Simulation summary

G0W0 with spin-orbit coupling gives InGaN<sub>2</sub> (indium gallium nitride) in I-42d a theoretical band gap of 1.5 eV. Measurements on In0.5Ga0.5N (alloy, wurtzite, P63mc) find a band gap of 1.75 eV (film, 295 K, optical absorption). r²SCANh predicts that KHf<sub>2</sub>N<sub>3</sub> (potassium hafnium nitride) in I4/mmm has a theoretical band gap of 2.5 eV. a fit to the RPA's screening (on r²SCAN's bands) gives AlNb<sub>3</sub>O<sub>6</sub> (aluminum niobium oxide) in P6<sub>3</sub>22 an inverse range of the screening of 1.42 Å⁻¹. HSEsol predicts that HgZn15Ge15Sb32Po in P-4 has a volume of 28 Å³/atom. r²SCAN gives Ba<sub>3</sub>BiO<sub>5</sub> (barium bismuth oxide) in C2/m a density of 6.56 g/cm³, an energy above competing phases of 20 meV/atom and a cohesive energy of 4.84 eV/atom. HSE06 gives LiSrLaMg<sub>3</sub>N<sub>4</sub> in C2/m a theoretical band gap of 2.5 eV. r²SCAN gives He at an interstitial site in Hf<sub>5</sub>Ti<sub>2</sub>N<sub>8</sub> (hafnium titanium nitride) in Cmmm a binding energy of one added He atom of -0.79 eV, a volume that one added He atom takes up of 1.8 Å³ and a change of the cell's net moment with one He atom added of 0.00 μB. r²SCAN predicts that K2Zn2ZrS5 in Cmc21 has a bulk modulus of 35 GPa. HSE06 gives intermetallic ZrIrAl in P-62m a formation energy of -1.1 eV/atom. HSE06 gives Cu<sub>2</sub>InAlSeS<sub>3</sub> in P1 a theoretical least direct gap of 1.91 eV. r²SCAN+rVV10 predicts that the (021) surface of ThSi in Cmcm has a work function of 3.6 eV. r²SCAN predicts that the (010) face of intermetallic Ni<sub>2</sub>PtAl<sub>3</sub> in Cmmm (nonmagnetic calculation) has a surface energy of 1.9 J/m2.